Crystal & Symmetry & Theory & Result & expt. \\
\hline
marcasite-type RuSb2 & Pnnm & B3LYP & a-axis length 6.019 Å; b-axis length 6.796 Å; c-axis length 3.266 Å & a = 5.951, b = 6.674, c = 3.179 Å (X-ray diffraction, on the paper's own axes) \\
cubic GaS$_8$V$_4$ & F$\bar{4}$3m, #216 & PBE0 & a-axis length 9.881 Å & a = 9.661 Å (diffraction) \\
α-Bi2O3 & P21/c & DFT-PBE & a-axis length 5.936 Å; b-axis length 8.360 Å; c-axis length 7.572 Å; lattice angle β 112.65 degrees & a = 5.849, b = 8.164, c = 7.504 Å (alpha, monoclinic, 300 K, synchrotron powder XRD, on the paper's own axes) \\
cubic B$_6$Yb & Pm$\bar{3}$m, #221 & RPBE & a-axis length 4.156 Å & a = 4.14 Å (cubic) \\
monoclinic CuNb$_2$Se$_{12}$Tl$_3$ & P2$_1$/c, #14 & PBE0 & a-axis length 9.947 Å; b-axis length 13.864 Å; c-axis length 17.194 Å; lattice angle β 119.04 degrees & - \\
hexagonal B$_{20}$Eu$_9$MgO$_{41}$S$_2$ & P6$_3$/m, #176 & DFT-PBE & a-axis length 8.347 Å; c-axis length 25.256 Å & - \\
monoclinic B$_2$H$_4$O$_4$ & P2$_1$/c, #14 & MS2 & a-axis length 7.743 Å; b-axis length 7.709 Å; c-axis length 7.350 Å; lattice angle β 118.63 degrees & - \\
kagome Bi$_5$CsTi$_3$ & - & r2SCAN+D3 & a-axis length 5.773 Å; c-axis length 9.394 Å & - \\
α-C$_2$SiTi$_3$ & - & HSEsol & a-axis length 3.029 Å; c-axis length 17.508 Å & a = 3.065, c = 17.67 Å (powder, XRD) \\
lawrencite (Cl$_2$Fe) & R$\bar{3}$m, #166 & vdW-DF3-opt2 & a-axis length 3.464 Å; c-axis length 17.469 Å & a = 3.593, c = 17.58 Å (lawrencite, rhombohedral) \\
cubic C$_4$CdK$_2$N$_4$ & Fd$\bar{3}$m, #227 & vdW-DF3-opt2 & a-axis length 12.773 Å & a = 12.866 Å (cubic) \\
hexagonal AlNiY & P$\bar{6}$2m, #189 & DFT-r2SCAN & a-axis length 7.017 Å; c-axis length 3.811 Å & a = 7.045, c = 3.845 Å (hexagonal ZrNiAl type, 300 K, powder XRD) \\
orthorhombic Cr$_2$MgO$_4$ & Cmcm, #63 & BEEF-vdW & a-axis length 2.877 Å; b-axis length 9.606 Å; c-axis length 9.795 Å & a = 2.851, b = 9.489, c = 9.679 Å (powder, X-ray diffraction, on the paper's own axes) \\
rock-salt NY & - & DFT-r2SCAN & a-axis length 4.896 Å & a = 4.877 Å (NaCl type, 296 K) \\
orthorhombic CeTe$_3$ & Cmcm, #63 & vdW-DF-cx & a-axis length 4.383 Å; b-axis length 25.014 Å; c-axis length 4.384 Å & b = 26.02 Å (single crystal, X-ray diffraction, on the paper's own axes) \\
YCo3B2 & P6/mmm & DFT-PBEsol & a-axis length 4.949 Å; c-axis length 2.978 Å & a = 5.033, c = 3.037 Å (polycrystal, powder XRD) \\